DFT results

compound	space group	case	functional	remark	result	experiment
In3AlGaP2As3	Pm	-	MGGAC	-	hole effective mass mh* harmonically averaged over directions 0.253 m0	-
trigonal InAuNiSn	No. 156	neutral vacancy on the Sn sublattice (V(Sn)) (site 2 of 3), 36-atom cell, from the pure elements	GAM	doubtful: it includes the strain energy of another functional's geometry	formation energy E_f 0.9 eV	-
D03 trimanganese silicide	-	-	HSE06	-	DOS within ~0.4 eV of EF 0.329 states/eV per atom; electron spin polarization in an energy window around EF -85.87 %; largest on-site spin moment 1.341 μ_B	ordered moment = 0.2 μB (Heusler type, for Mn, Mn II site, approximate)
alpha-plumbous oxide	No. 129	substitutional Ge impurity at the Pb site (Ge(Pb)), 1 in 16	r²SCAN+rVV10	-	lattice constant a 3.959 angstrom; length of lattice vector c 4.965 angstrom; avg. dopant–NN distance (4 neighbors) 2.041 angstrom; lattice volume change on a per-atom basis -2.142 %	-
monoclinic K2HOBr	No. 11	(0 1 0) surface plane, 6.3 Å film	r²SCAN+D3(BJ)-ATM	-	EA 1.0 eV	-
rhombohedral ordered Rb0.8K0.2H	No. 166	(11-20) surface plane, 4.1 Å film	HSE06	-	ionization potential (IP) 4.0 eV	-
rhombohedral Fe5Al2	No. 166	(10-11) surface plane, 10.2 Å film	HSE06	-	DOS within ~0.2 eV of EF 0.273 states/eV per atom; electron spin polarization in an energy window around EF -2.80 %; largest on-site spin moment 3.239 μ_B	-
tetragonal Ti4Pd5Zn	No. 123	substitutional Ni impurity at the Pd site (Ni(Pd)) (site 3 of 3), 1 in 20	r2SCAN	doubtful: the cells may be in different spin or electronic states, so their differences needn't come from the stated change	substitutional energy -0.2 eV	-
yttrium triiodide	-	substitutional La impurity at the Y site (La(Y)) in a sheet, 1 in 8	r2SCAN	-	EA 3.5 eV	-
monoclinic Ca2RuRhO6	No. 12	-	HSE06	-	theoretical band gap Eg 0.0 eV	-
tetragonal KGaPo2	No. 140	-	WC	-	hole effective mass mh* harmonically averaged over directions 0.475 m0	-
PbSnSe2	P2/m	S substituting for Se (site 4 of 4), 1 in 16	PBEsol	-	substitutional energy 0.0 eV	-
monoclinic V5Ru2	No. 12	(1 0 0) surface plane, 9.3 Å film	HISS	-	vacuum work function 3.8 eV	-
orthorhombic Ba3HfZrO7	No. 63	-	r2SCAN	-	average volume per atom 16 Å³ per atom	-
tetragonal SnGe2As4	No. 111	substitutional In impurity at the Ge site (In(Ge)), 1 in 8	HSE06	doubtful: it includes the strain energy of another functional's geometry	substitutional energy 0.2 eV	-
Mg2CdHgSe4	P3m1	In substituting for Cd, 1 in 4	HSE06	doubtful: it includes the strain energy of another functional's geometry	substitutional energy 1.0 eV	-
Pd6InSb	P-6m2	-	MACE-MPA-0 (machine-learned potential)	-	E_f -0.4 eV per atom	-
Y6In2N	Fm-3m	(111) surface, 11.1 Å film	HSE06	-	DOS within ~0.2 eV of EF 0.841 states/eV per atom	-
monoclinic ordered In0.4Ga0.6P0.4As0.6	No. 8	substitutional Zn impurity at the In site (Zn(In)) (next to 3 As and 1 P), 1 in 6	WC	doubtful: it includes the strain energy of another functional's geometry	substitutional energy 0.1 eV	-
tetragonal Mg2CuGaSe4	No. 121	substitutional S impurity at the Se site (S(Se)), 1 in 20	r²SCAN+D4	doubtful: it includes the strain energy of another functional's geometry	substitutional energy -0.4 eV	-
rhombohedral Sc3O	No. 167	(10-10) surface plane, 4.8 Å film	LDA	-	vacuum work function 3.0 eV	-
monoclinic ScSeS	No. 12	(0 0 1) surface plane, 15.1 Å film	HSE06	-	theoretical band gap Eg 1.6 eV	-
wurtzite zinc monoxide	-	-	DD-r²SCANH	-	theoretical widest DOS gap near the Fermi level EF 2.828 eV; theoretical energy gap between occupied and unoccupied states 2.828 eV	band gap = 3.37 eV (powder, 10 K, photoluminescence)
monoclinic iron orthotantalate	No. 12	-	PBEsol	-	total magnetic moment per atom 0.8 μ_B/atom	-
TiPt2S2Se4	P-3m1	neutral Ti-on-Pt antisite, 36-atom cell, from the pure elements	MACE-MPA-0 (machine-learned potential)	doubtful: it includes the strain energy of another functional's geometry	formation energy E_f -1.4 eV	-
tetragonal CuAl7	No. 123	-	HISS	doubtful	DOS within ~0.4 eV of EF 0.278 states/eV per atom	-
tetragonal ordered Ta0.1Nb0.9	No. 123	(1 1 0) surface plane, 6.9 Å film	r2SCAN	doubtful	DOS within ~0.2 eV of EF 1.327 states/eV per atom	-
orthorhombic Ca2AgZn3Sn4	No. 21	substitutional Ge impurity at the Sn site (Ge(Sn)) (site 3 of 3), 1 in 12	LDA	doubtful: it includes the strain energy of another functional's geometry	substitutional energy -0.1 eV	-
ScAuZnAl	F-43m	(110) surface, 9.1 Å film	r2SCAN	-	γ_surf 1.1 J/m2	-
tetragonal TaV2Ga	No. 123	-	r²SCAN+rVV10	-	DOS within ~0.4 eV of EF 0.782 states/eV per atom	-
hexagonal Co12Ni3Pd	No. 187	-	r2SCAN	-	total magnetic moment per atom 1.5 μ_B/atom	-
monoclinic ordered MoSe1.5Te0.5	No. 6	-	LDA	doubtful: it includes the strain energy of another functional's geometry	E_f -0.5 eV per atom	-